DFT results

Calculations on the (100) face of monoclinic YTh4CoPd14 intermetallic (C2/m) with DFT (r2SCAN) yield a specific surface energy of 1.5 J/m2. With DFT-PBEsol, we obtain for the (210) face of cubic francium potassium arsenide (FrK2As) (Fm-3m) (remark: perhaps lowered by a distortion) a specific surface energy of 0.2 J/m2. Calculations on chalcopyrite CuAlSe2 with DFT (r2SCAN) yield a net magnetic moment μ of 0.0 Bohr magnetons per atom. With DFT (r2SCAN), we obtain for PaNiAg4 (C2) a heat of formation of -0.1 eV/atom. With r2SCAN+rVV10, we obtain for triclinic lanthanum bismuth scandium oxide (LaBi2ScO6) (P1) a theoretical smallest direct gap of 2.81 eV. Calculations on AlBO3 (C2/m) with DFT (r2SCAN) yield a heat of formation of -2.8 eV/atom. Calculations on monoclinic palladium titanium sulfide (PdTiS2) (P21/m) with r2SCAN+rVV10 yield a net magnetic moment μ of 0.0 Bohr magnetons per atom. With diffusion Monte Carlo on cohesion (with LDA's fixed nodes), we obtain for cristobalite-type BAsO4 a DMC atomization energy per atom of 5.27 eV/atom. With DFT (r2SCAN), we obtain for the (11-20) face of hexagonal zirconium lead silicide (Zr5Pb3Si) (P63/mcm) a specific surface energy of 1.4 J/m2. With DFT (r2SCAN), we obtain for Sc3Co4Pd2In2Sn (Immm) a bulk modulus of 119 GPa. Calculations on AsF5 (I4/m) with r2SCAN+rVV10 yield a mean atomic volume of 12 A^3/atom. Experiment gives AsF5 (P63/mmc) a volume of 15.42 Å³/atom (diffraction). Calculations on triclinic Mg4Co8Si16O39(OCN)F9 (P1) with r2SCAN+U+rVV10 (remark: the magnetic order is undecided) yield a largest atomic magnetic moment of 2.64 Bohr magnetons, a saturation magnetic polarisation J_s of 0.25 T and an E(lowest non-FM order) − E(FM) of 0.0 meV per magnetic atom. With derived from AFQMC on cohesion (with the RPA's size correction), we obtain for orthorhombic lithium cadmium gold sulfide (LiCd2AuS4) (Cmmm) a correlation part of the cohesive energy of 1.54 eV/atom. With DFT (r2SCAN), we obtain for an α-Ge3N4(2-1-12) slab a specific surface energy of 2.2 J/m2. With r2SCAN+rVV10, we obtain for Co2GeTe5 (Pnnm) (no spin) a mean atomic volume of 24 A^3/atom. Calculations on trigonal bismuth ruthenium oxide (BiRu2O6) (P-31m) with DFT (r2SCAN) yield a spin-spiral energy gain over the lowest collinear state of 0.0 meV per magnetic atom, a share of the cost of twisting the spins removed by exchange frustration of 0.00 %, an angle away from parallel or antiparallel alignment for the spiral's nearest rotating spins of 0.00 degrees and a spin rotation per unit length along the spiral propagation direction of 0 ° per nm. Calculations on Sr4CaSi2 (Pnma) with DFT (r2SCAN) yield a density of 3.06 g/cm³, a formation energy with respect to competing phases of 64 meV per atom, an energy of cohesion of 3.03 eV/atom and an electronic density of states at the Fermi level N(E_F) of 0.26 per eV per atom. With DFT (r2SCAN), we obtain for a tetragonal LiScCo2Pd2Sn2(001) slab (P4mm) a specific surface energy of 1.3 J/m2. With DFT (r2SCAN), we obtain for monoclinic barium silver carbide (Ba2AgC) (C2) a net magnetic moment μ of 0.0 Bohr magnetons per atom. With DFT (r2SCAN), we obtain for tetragonal calcium titanium oxide (CaTi2O4) (I4122) a theoretical electronic band gap of 0.6 eV. Calculations on Mg3SnP2Se2 (P-4m2) with r2SCAN+rVV10 yield a heat of formation of -0.9 eV/atom. With DFT (r2SCAN), we obtain for MgZr(BO3)2 (C2/c) a net magnetic moment μ of 0.0 Bohr magnetons per atom. With r2SCAN+U, we obtain for the (10-14) face of rhombohedral manganese iron osmium oxide (Mn2FeOsO6) (R3) (remark: may be polar) a specific surface energy of 1.3 J/m2. Calculations on Ti9Co8Sn3C6 (P4/mmm) with DFT (r2SCAN) yield a bulk modulus of 196 GPa. With DFT (r2SCAN), we obtain for monoclinic palladium gallium oxide (PdGa2O5) (C2/c) a mean atomic volume of 10 A^3/atom. With r2SCAN+rVV10, we obtain for rhombohedral CuGe2Sb2 (R3) a net magnetic moment μ of 0.0 Bohr magnetons per atom. With r2SCAN+rVV10, we obtain for hexagonal tungsten rhodium phosphide (W3RhP2) (P-62m) a mean atomic volume of 14 A^3/atom. Calculations on monoclinic potassium iron oxide (KFeO2) (Cc) with r2SCAN+U yield a bulk modulus of 61 GPa. With r2SCAN+DMFT at 600 K with a fixed double counting, paramagnetic, we obtain for tetragonal Fe4Al intermetallic (I4/m) an E_g (DMFT, paramagnetic) of 0.0 eV, a largest unscreened (instantaneous) local moment along one axis within DMFT of 2.16 Bohr magnetons and a largest long-lived local moment along one axis in paramagnetic DMFT of 1.37 Bohr magnetons. Calculations on Mn2TiO4 spinel (Fd-3m) with r2SCAN+U yield a net magnetic moment μ of 0.0 Bohr magnetons per atom. Experiment gives it a saturation moment per atom of 0.0643 μB (spinel). Calculations on BaTi(BO3)2 (R-3c) with hybrid DFT (HSE06) yield a theoretical electronic band gap of 4.2 eV. With DFT (r2SCAN), we obtain for orthorhombic gallium germanide (Ga2Ge) (Cmce) a density of 5.91 g/cm³, a formation energy with respect to competing phases of 127 meV per atom, an energy of cohesion of 3.06 eV/atom and an electronic density of states at the Fermi level N(E_F) of 0.24 per eV per atom.